First-principles data

trigonal MoTaCN in P3m1, no. 156 by AM05 -> theoretical bandgap energy 0.00 eV
defect chalcopyrite zinc aluminum selenide by HSE06@PBE -> theoretical bandgap energy 3.22 eV; vs experimental value: band gap 3.52 eV (at 13 K, by optical spectroscopy, on a single crystal)
InAl2P2As in I-4m2, on the lattice of InAl2P2Sb by HSE06@PBE -> theoretical bandgap energy 1.98 eV
zinc-blende AlAs in F-43m, at 4 GPa by WC -> theoretical bandgap energy 1.25 eV; vs experimental value: AlAs (cubic, F-43m) at ambient pressure: band gap 2.16 eV (indirect)
MoP in P-6m2, +1.5% uniaxial strain along [1-100] by PBEsol -> theoretical bandgap energy 0.00 eV; vs experimental value: unstrained MoP (P-6m2): band gap 0 eV (a metal, no gap)
nitratine (sodium nitrate), at 5 GPa by HSE06@PBE -> theoretical bandgap energy 5.31 eV
c-boron arsenide, +2.4% biaxial strain in the (110) plane, other dimensions held by PBE0@PBE -> theoretical bandgap energy 2.31 eV; vs experimental value: unstrained BAs (cubic, F-43m): band gap 1.81 eV
trigonal ScGaAlN3 in P3m1, no. 156 by HSE03 -> theoretical bandgap energy 2.32 eV
wurtzite boron phosphide in P63mc, no. 186, +1% uniaxial strain along [0001] by HSE06@PBE -> theoretical bandgap energy 1.67 eV; vs experimental value: unstrained BP (sphalerite): band gap 2.1 eV (298 K, approximate)
tetragonal ordered CdS0.5Te0.5 in P-4m2, no. 115 by PBEsol -> theoretical bandgap energy 0.40 eV
trigonal TiNb2C3 in P-3m1, no. 164 by PBE -> theoretical bandgap energy 0.00 eV
NaCl-type calcium selenide by B3PW91 -> theoretical bandgap energy 3.65 eV; vs experimental value: band gap 3.85 eV